{"compound": "Cd2ZnS2Se", "space_group": "I-4m2", "method": "PBEsol", "cell length a [Å]": 4.049, "cell parameter along the c axis [Å]": 17.45, "density [g cm⁻³]": 5.028, "mean NN distance [Å]": 2.456}
{"compound": "SrPd2Si2", "space_group": "I4/mmm", "method": "PBEsol", "cell length a [Å]": 4.267, "cell parameter along the c axis [Å]": 9.952, "density [g cm⁻³]": 6.536, "mean NN distance [Å]": 2.624, "observed": "a = 4.31, c = 9.876 Å (X-ray powder diffraction)"}